DFT results

HfS4Zr (space group Imma, orthorhombic) was studied in r2SCAN+rVV10, where its formation energy equals -1.79 eV/atom.
BaSrVO4 (space group Cmcm) was studied in r2SCAN+U, where its formation energy equals -2.96 eV/atom.
B2CCu2Sr (space group I4/mmm, tetragonal) was studied in r2SCAN meta-GGA, where its formation energy equals -0.08 eV/atom.
EuSc3O5 (space group Cmcm) was studied in r2SCAN meta-GGA, where its formation energy equals -3.52 eV/atom.
In experiments on Li2MoO4 (R-3), the formation enthalpy is -1520 kJ/mol (298.15 K, National Bureau of Standards evaluation of thermochemical measurements). Li2MoO4 (space group Pmn21, orthorhombic) was studied in DFT (PBE), where its formation energy equals -2.17 eV/atom.
CoPt2Se4 (space group Fd-3m, cubic) was studied in r2SCAN meta-GGA, where its formation energy equals -0.31 eV/atom.
AsCrRu (space group P-62m, hexagonal) was studied in r2SCAN meta-GGA, where its formation energy equals -0.27 eV/atom.
Within r2SCAN meta-GGA, LaGdPtTe3 (space group Cmcm) is found to have a formation energy of -1.43 eV/atom.